Calculated properties

Calculations on BiAl₂PO₈ (space group P222) with DFT-LDA (remark: doubtful) yield a harmonic average of the effective mass of holes over crystal directions of 5.023 mₑ.
Experimentally, unstrained TiPbO3 (macedonite, tetragonal, P4mm) has a density of 7.82 g/cm³ (natural mineral). Experimentally, unstrained TiPbO3 (P4mm) has a = 3.895, c = 4.171 Å (90 K, diffraction). Calculations on tetragonal TiPbO₃ ((001)-plane biaxial strain: +0.8%) with DFT (PBEsol) yield a lattice parameter a of 3.906 angstrom, a c lattice constant of 4.108 angstrom, a mass per unit volume of 8.031 g/cc, a mean nearest-neighbour distance of 2.008 angstrom, a min. Ti–1NN distance of 1.783 angstrom and a longest center-to-vertex distance in the Ti coordination polyhedron of 1.976 angstrom.